Calculated properties

LDA run on Zr2TaC3 (P-3m1) finished: near-Fermi-level density of states (DOS, window half-width ≈ 0.2 eV) = 0.255 states/eV per atom
PBEsol run on ScSnO2 (No. 166) finished: near-Fermi-level density of states (DOS, window half-width ≈ 0.2 eV) = 0.105 states/eV per atom, polycrystalline shear modulus in the Voigt-Reuss-Hill approximation = 54.60 GPa, Young's modulus (Voigt–Reuss–Hill average) = 143.1 GPa, elastic tensor component C11 = 222.4 GPa, elastic tensor component C12 = 81.02 GPa, elastic tensor component C13 = 54.76 GPa
PBEsol run on GaAl5As6 (C222) (remark: without LO-TO splitting) finished: maximum zone-center phonon frequency (no LO-TO splitting) = 384 cm-1
rVV10 run on HfSTe (P3m1) finished: cell volume per atom = 27.2 Å3/atom
HSE06 run on AgMnO2 (No. 13), on the lattice of NaMnO2 finished: maximum local spin moment = 3.392 μ_B
TM run on Sc2AsTe (No. 194), -1% biaxial strain in the (0001) plane finished: calculated band gap E_g = 0.00 eV
r2SCAN+D3(BJ) run on Cd2SnS2Te (P3m1) finished: cell volume per atom = 31.0 Å3/atom
vdW-DF-cx run on Pd2Al3Sn (No. 224) (remark: doubtful: it includes the strain energy of another functional's geometry) finished: enthalpy of formation = -0.47 eV atom⁻¹
r2SCAN run on Na3Sr3P2Sb (No. 189) finished: mean phonon thermal conductivity κ_ph at a temperature of 300 K = 1.859 W m⁻¹ K⁻¹, phonon thermal conductivity perpendicular to the c-axis at 300 K = 1.828 W m⁻¹ K⁻¹, κ_L along the c axis at 300 K = 1.923 W m⁻¹ K⁻¹, isotopically pure lattice thermal conductivity κ_pure at 300 K, averaged over x, y and z = 1.862 W m⁻¹ K⁻¹
HSEsol run on Cs2SrMnI5Br (No. 107) finished: conduction-band effective mass = 0.28 mₑ
HSE06+D3 run on Hf2SnSe6 (No. 164) finished: calculated lowest direct bandgap = 1.819 eV
PET-MAD-S 1.6+D3(BJ) (machine-learned potential) run on NaCaP (No. 189) (remark: without LO-TO splitting) finished: maximum zone-center phonon frequency (no LO-TO splitting) = 314 cm-1
PBEsol run on trigonal LiNbO3, -1% biaxial strain in the (11-20) plane finished: wavenumber of the lowest-lying optical phonon at the Brillouin zone centre (negative if imaginary) = 148.3 cm-1
PBEsol+DMFT run on L10 NiPd (P4/mmm) finished: highest long-lived on-site d-electron moment in the paramagnetic (PM) phase = 0.656 μ_B, max. d-shell μ_inst = 1.057 μ_B, quasi-particle mass in units of the bare band mass = 2.660
WC run on LaCoIn5 (No. 123) finished: near-Fermi-level density of states (DOS, window half-width ≈ 0.2 eV) = 0.408 states/eV per atom
LDA run on BaSrO4 (Cmmm), -1% biaxial strain in the (100) plane finished: strain energy E_s = 1.909 meV/atom, mean in-plane stress σ_∥ (positive = tensile) = -2.206 GPa
rMS-RPBEl run on Pb3Cd2S5 (No. 166) (remark: doubtful: it includes the strain energy of another functional's geometry) finished: enthalpy of formation = -0.40 eV atom⁻¹
PBEsol run on CuAlCl4 (No. 82) finished: lattice constant a = 5.473 Å, lattice constant c = 9.873 Å, D_calc = 2.609 g/cc, avg. NN distance r_NN = 2.181 Å
LDA run on VSe2 (No. 160), at 1 GPa finished: near-Fermi-level density of states (DOS, window half-width ≈ 0.2 eV) = 0.865 states/eV per atom, Fermi-surface average of v_F = 1.984 10⁵ m/s, degree of spin polarisation around E_F = -16.65 %, maximum local spin moment = 0.435 μ_B
HSE06 run on Cd5ZnS4Te2 (No. 156) finished: cell volume per atom = 27.6 Å3/atom
PBEsol+DMFT run on NbRu2Al (Fm-3m), +0.8% uniaxial strain along [001] finished: calculated band gap E_g = 0.00 eV
r2SCAN run on Mg3Zn3S2Se4 (No. 8) finished: maximum zone-centre vibrational frequency of the computational cell = 362.5 cm-1
rev-vdW-DF2 run on LaWN3 (No. 11), on the lattice of YWN3 finished: calculated band gap E_g = 1.26 eV [measured: unstrained LaWN3 (R3c): band gap = 1.2 eV (powder)]
r2SCAN run on Sc2NiAs (No. 38), -1% biaxial strain in the (001) plane finished: near-Fermi-level density of states (DOS, window half-width ≈ 0.2 eV) = 0.519 states/eV per atom, Fermi-surface average of v_F = 3.104 10⁵ m/s, strain energy E_s = 2.376 meV/atom, mean in-plane stress σ_∥ (positive = tensile) = -2.185 GPa